Calculated properties

Cs3RbH4 (Pm-3m) | PBE+D3 | V/N: 31.0 Å³ per atom
Co6NiPdSi8 (No. 146) | GFN1-xTB (tight binding) | V/N: 12.0 Å³ per atom
SrCdSi3 (No. 107) | PBEsol | V/N: 20.9 Å³ per atom
wurtzite indium(III) nitride (No. 186) | PBEsol | V/N: 15.8 Å³ per atom [lab value: volume 15.39 Å³/atom (diffraction)]